Within r²SCAN, MnFePd3Ni3 (Pmmm) (uniaxial strain ∥ [010]: +2.4%) is found to have a density of states within about 0.2 eV of the Fermi level of 0.487 states/eV per atom, a spin polarisation near the Fermi level of -43.94 %, a largest spin moment on one atom of 4.009 μB, an energy relative to the unstrained cell of 3.609 meV/atom and a uniaxial stress, positive in tension of 3.799 GPa.
CoNiB (Ima2) was studied in PBEsol, where its density of states within about 0.2 eV of the Fermi level equals 1.001 states/eV per atom, its spin polarisation near the Fermi level equals -26.19 % and its largest spin moment on one atom equals 0.274 μB.
Within PBEsol, Mn2Ir4HgGe (R-3m) (-3% isotropic strain within the (0001) plane) is found to have a density of states within about 0.2 eV of the Fermi level of 0.578 states/eV per atom, a spin polarisation near the Fermi level of 78.30 % and a largest spin moment on one atom of 3.343 μB.
Within PBEsol, Ba2PbNbO6 (P4/mmm) is found to have a density of states within about 0.2 eV of the Fermi level of 0.061 states/eV per atom.
SnMoS2Se2 (P3m1) was studied in LDA (VWN), where its density of states within about 0.2 eV of the Fermi level equals 0.265 states/eV per atom.
Nb3Ga (Pm-3m) was studied in LDA (remark: doubtful: the k-mesh, or the interpolation on it, may be too coarse), where its density of states within about 0.2 eV of the Fermi level equals 1.122 states/eV per atom and its mean Fermi velocity equals 3.409 10⁵ m/s.
Within PBE, PtNiGeSi (Pmn21) is found to have a density of states within about 0.2 eV of the Fermi level of 0.265 states/eV per atom.
InAu2Sb (P-6m2) (at the lattice parameters of InCu2Sb) was studied in revPBE, where its density of states within about 0.2 eV of the Fermi level equals 0.275 states/eV per atom and its mean Fermi velocity equals 9.971 10⁵ m/s.
Co2PtAl (Pmmm) (-0.8% biaxial strain in the (100) plane) was studied in PBE, where its density of states within about 0.2 eV of the Fermi level equals 1.159 states/eV per atom, its mean Fermi velocity equals 2.318 10⁵ m/s, its spin polarisation near the Fermi level equals -65.56 % and its largest spin moment on one atom equals 1.190 μB.
NbWS2Se2 (P3m1) (+3% biaxial strain in the (0001) plane, other dimensions held) was studied in GFN1-xTB (tight binding), where its density of states within about 0.2 eV of the Fermi level equals 0.813 states/eV per atom, its energy relative to the unstrained cell equals 16.78 meV/atom and its mean in-plane stress, positive in tension equals 4.685 GPa.
Within PBEsol, TiC (P63/mmc) (-1% biaxial strain in the (10-10) plane) is found to have a density of states within about 0.2 eV of the Fermi level of 0.123 states/eV per atom, an energy relative to the unstrained cell of 2.573 meV/atom and a mean in-plane stress, positive in tension of -3.470 GPa.
Within PBEsol, Co2InSb (P21) (remark: doubtful: the average over energy may be far from the value at the Fermi level itself, and can even change the other way) is found to have a density of states within about 0.2 eV of the Fermi level of 0.603 states/eV per atom.
monoclinic Cr3Se4 (uniaxial strain ∥ [010]: -1%) was studied in LDA, where its density of states within about 0.2 eV of the Fermi level equals 0.419 states/eV per atom, its spin polarisation near the Fermi level equals 16.08 %, its largest spin moment on one atom equals 3.341 μB, its energy relative to the unstrained cell equals 0.614 meV/atom and its uniaxial stress, positive in tension equals -1.099 GPa. Experimentally, unstrained Cr3Se4 (C2/m) has an ordered moment of 4 μB (for Cr, 4.2 K, Cr I site).
WMoSb2 (P-6m2) (-0.8% isotropic strain within the (10-10) plane) was studied in r²SCAN, where its density of states within about 0.2 eV of the Fermi level equals 0.431 states/eV per atom and its mean Fermi velocity equals 5.672 10⁵ m/s.
NiAgCu4Al2 (R3m) (uniaxial strain ∥ [11-20]: +1.6%) was studied in r²SCAN, where its density of states within about 0.2 eV of the Fermi level equals 0.296 states/eV per atom, its energy relative to the unstrained cell equals 0.767 meV/atom and its uniaxial stress, positive in tension equals 1.581 GPa.
Within r²SCAN, AgKTa2S6 (Cmmm) is found to have a density of states within about 0.2 eV of the Fermi level of 0.194 states/eV per atom.
In4GaSb5 (R3m) was studied in PBE+D3(BJ) (remark: doubtful), where its density of states within about 0.2 eV of the Fermi level equals 0.031 states/eV per atom.
Within PBE, RhCu (P63/mmc) (at the lattice parameters of CoCu) (remark: doubtful) is found to have a density of states within about 0.2 eV of the Fermi level of 1.212 states/eV per atom.
Within PBE, TaVCN (R3m) (on the lattice of TaNbCN) is found to have a density of states within about 0.2 eV of the Fermi level of 0.506 states/eV per atom and a mean Fermi velocity of 4.064 10⁵ m/s.
Ta2ZnSn (Pmmm) (-0.8% biaxial strain in the (001) plane) was studied in LDA, where its density of states within about 0.2 eV of the Fermi level equals 0.547 states/eV per atom.
Fe3Sn (Fm-3m) was studied in LDA, where its density of states within about 0.2 eV of the Fermi level equals 0.860 states/eV per atom, its mean Fermi velocity equals 2.618 10⁵ m/s, its spin polarisation near the Fermi level equals -33.66 % and its largest spin moment on one atom equals 2.504 μB. When Fe3Sn (P63/mmc) is measured, the ordered moment is 2.27 μB (single crystal, for Fe, 2 K, SQUID saturation magnetisation per Fe).
Within r²SCAN, HfZr3CN3 (Amm2) (uniaxial strain ∥ [001]: -3.6%) is found to have a density of states within about 0.2 eV of the Fermi level of 0.254 states/eV per atom, an energy relative to the unstrained cell of 29.69 meV/atom and a uniaxial stress, positive in tension of -22.97 GPa.
PtSiCSn (P3m1) (+0.75% isotropic strain within the (0001) plane) was studied in rev-vdW-DF2, where its density of states within about 0.2 eV of the Fermi level equals 0.312 states/eV per atom, its energy relative to the unstrained cell equals 0.970 meV/atom and its mean in-plane stress, positive in tension equals 1.282 GPa.
Mn (Fm-3m) was studied in PBEsol, where its density of states within about 0.2 eV of the Fermi level equals 1.423 states/eV per atom, its mean Fermi velocity equals 4.159 10⁵ m/s, its shear modulus (Hill average) equals 145.0 GPa, its Young's modulus (Hill average) equals 376.5 GPa, its elastic constant C11 equals 436.7 GPa and its elastic constant C12 equals 248.6 GPa. When Mn (α, I-43m) is measured, the shear modulus is 79.5 GPa. When Mn (α, complex cubic, I-43m) is measured, the Young's modulus is 200 GPa.
ScZrVMn (Pmmm) ([100]–[010] shear strain: +6.75%) was studied in PBE (remark: not the ground state), where its density of states within about 0.2 eV of the Fermi level equals 1.228 states/eV per atom, its mean Fermi velocity equals 2.345 10⁵ m/s, its spin polarisation near the Fermi level equals -48.35 %, its largest spin moment on one atom equals 2.686 μB, its energy relative to the unstrained cell equals 10.08 meV/atom and its shear stress equals 2.834 GPa.
Within LDA, FeB-type TiSi (Pnma) (+1% uniaxial strain along [010]) is found to have a density of states within about 0.2 eV of the Fermi level of 0.284 states/eV per atom, an energy relative to the unstrained cell of 0.808 meV/atom and a uniaxial stress, positive in tension of 2.292 GPa.
Within PBEsol, FeCoPtRh (Pmmm) is found to have a density of states within about 0.2 eV of the Fermi level of 1.184 states/eV per atom, a mean Fermi velocity of 2.905 10⁵ m/s, a spin polarisation near the Fermi level of -1.23 % and a largest spin moment on one atom of 2.822 μB.
Within PBEsol, chromium metal (Im-3m) is found to have a density of states within about 0.2 eV of the Fermi level of 0.688 states/eV per atom, a mean Fermi velocity of 5.368 10⁵ m/s, a shear modulus (Hill average) of 143.7 GPa, a Young's modulus (Hill average) of 368.8 GPa, an elastic constant C11 of 549.1 GPa and an elastic constant C12 of 150.9 GPa. As measured, it has a shear modulus of 115.3 GPa (bcc), a Young's modulus of 289 GPa (293 K), a C11 of 339.8 GPa (bcc, 298 K) and a C12 of 66 GPa (single crystal).
CoPtGeSi (P21) was studied in PBE, where its density of states within about 0.2 eV of the Fermi level equals 0.394 states/eV per atom.
Ga2PSb (P3m1) was studied in r²SCAN, where its density of states within about 0.2 eV of the Fermi level equals 0.023 states/eV per atom.
Within PBE, Hf4C3N (R-3m) (+1% biaxial strain parallel to (0001), zero out-of-plane strain) is found to have a density of states within about 0.2 eV of the Fermi level of 0.149 states/eV per atom, an energy relative to the unstrained cell of 4.549 meV/atom and a mean in-plane stress, positive in tension of 5.897 GPa.
MnPd3 (Pm-3m) was studied in RPBE, where its density of states within about 0.2 eV of the Fermi level equals 0.944 states/eV per atom, its mean Fermi velocity equals 3.381 10⁵ m/s, its spin polarisation near the Fermi level equals -3.89 % and its largest spin moment on one atom equals 3.742 μB. Measurements on MnPd3 (long-period Cu3Au-type superlattice, I4/mmm) find an ordered moment of 4.1 μB (powder, for Mn, neutron diffraction).